| formula | space group | case | measured | theory | remark | result |
|---|---|---|---|---|---|---|
| BaLaPd$_{2}$P$_{2}$ | P$\bar{3}$m1 | under 6 GPa pressure | - | PET-MAD-S 1.6 (machine-learned potential) | without LO-TO splitting | highest-frequency Γ mode without LO–TO splitting 270 cm^-1 |
| CdGaAsS | R3m | - | - | GW (G0W0@r²SCAN) | - | calculated E$_{g}$^dir 1.558 eV |
| Cs$_{3}$TaS$_{2}$Po$_{2}$ | Fmm2 | - | - | DFT (PBEsol) | - | softest optical mode frequency at q = 0 (negative if unstable) 28.40 cm^-1; one-third of the trace of the high-frequency dielectric tensor 4.418; direction-averaged n(0) 2.102 |
| TiPt3S3Se5 | Pm | - | - | rVV10 | - | atomic volume 21.4 Å³ per atom |
| HfNb$_{2}$ | Cmcm | - | - | HSE06 hybrid DFT | - | atomic volume 19.4 Å³ per atom |
| CdZn$_{2}$S$_{2}$Se | I$\bar{4}$m2 | under 3 GPa pressure | - | MS0 | - | atomic volume 21.7 Å³ per atom |
| BeSnP2 | I-42d | - | - | r2SCAN meta-GGA | - | calculated density 3.962 g/cc; nearest-neighbor distance averaged over all atoms 2.278 angstrom; a 5.407 angstrom; c-axis length 10.88 angstrom; average distance from the Be site to its 4 nearest neighbors 2.199 angstrom |
| brownmillerite Sr$_{2}$In$_{2}$O$_{5}$ | - | under biaxial strain of -2.4% in the (100) plane | - | DFT (PBEsol) | doubtful | one-third of the trace of the high-frequency dielectric tensor 4.291; direction-averaged n(0) 2.072 |
| BaLaNi$_{2}$Bi$_{2}$ | P$\bar{3}$m1 | - | - | r2SCAN meta-GGA | without LO-TO splitting | highest-frequency Γ mode without LO–TO splitting 184 cm^-1 |
| orthorhombic gadolinium scandium oxide | - | - | - | DFT (PBEsol) | - | maximum first-shell Sc–neighbour separation r$_{max}$ 2.107 angstrom |
| CsRb$_{2}$Ir$_{3}$S$_{6}$ | Cm | under biaxial strain of +1% in the (001) plane | - | HSE06 hybrid DFT | - | calculated E$_{g}$^dir 2.473 eV; strain energy 2.592 meV atom⁻¹; mean in-plane stress σ$_{∥}$ (positive = tensile) 1.918 GPa |
| sinoite (disilicon dinitride oxide) | - | under biaxial strain of -4.5% in the (010) plane | - | HSE06 hybrid DFT | - | calculated electronic band gap 7.38 eV |
| Al$_{2}$B$_{2}$PAs$_{3}$ | Cm | - | - | MACE-MPA-0+D3(BJ) (machine-learned potential) | - | ΔE$_{f}$ -0.06 eV atom⁻¹ |
| Cu$_{5}$Si (pentacopper silicide) | P$\bar{6}$2m | -1% axial strain in the [11$\bar{2}$0] direction | - | r2SCAN meta-GGA | - | softest optical mode frequency at q = 0 (negative if unstable) 116.3 cm^-1 |
| Au$_{2}$Al$_{2}$Se$_{3}$S | Pm | - | - | HSE06+D3 | - | highest Γ-point phonon frequency of the simulation cell 472.1 cm^-1; formation energy referenced to the Pccm phases of AuAlS$_{2}$ and AuAlSe$_{2}$ 1.171 meV atom⁻¹ |
| Ta6CN2 | P312 | - | - | vdW-DF3-opt2 | - | ΔE$_{f}$ -0.93 eV atom⁻¹ |
| CsIrS2 | R-3m | - | - | PET-MAD-S 1.6 (machine-learned potential) | - | softest optical mode frequency at q = 0 (negative if unstable) 57.72 cm^-1 |
| Pd$_{2}$LiSn | Fm$\bar{3}$m | - | - | DFT-LDA | - | mean density of states in a window of roughly ±0.2 eV centred on E$_{F}$ 0.405 states/eV per atom; Fermi velocity averaged over the Fermi surface 8.557 10⁵ m/s |
| MgZn$_{3}$Se$_{3}$Te | Amm2 | - | - | DD-r²SCANH | - | calculated E$_{g}$^dir 2.645 eV |
| zinc-blende InSb | F-43m | - | volume = 34.12 Å³/atom (diffraction) | r2SCAN meta-GGA | - | atomic volume 35.2 Å³ per atom |
| HfCuGa | P-6m2 | - | - | HSE06 hybrid DFT | - | mean density of states in a window of roughly ±0.4 eV centred on E$_{F}$ 0.282 states/eV per atom; Hill shear modulus 88.25 GPa; isotropic Young's modulus in the Voigt–Reuss–Hill (VRH) scheme 216.4 GPa; elastic stiffness coefficient c$_{11}$ 247.3 GPa; elastic stiffness coefficient c$_{12}$ 84.08 GPa; elastic stiffness coefficient c$_{13}$ 78.01 GPa |
| MgHgSn2As3P | P1 | +1.5% biaxial strain in the (001) plane | - | DFT-LDA | - | atomic volume 26.6 Å³ per atom |
| AlPSiS | P3m1 | - | - | MACE-MPA-0+D3(BJ) (machine-learned potential) | - | elastic stiffness coefficient c$_{44}$ 13.36 GPa; Hill-averaged Poisson ratio 0.281 |
| GeSbAs$_{2}$ | Cm | - | - | r2SCAN meta-GGA | - | mean density of states in a window of roughly ±0.2 eV centred on E$_{F}$ 0.292 states/eV per atom; Fermi velocity averaged over the Fermi surface 8.031 10⁵ m/s |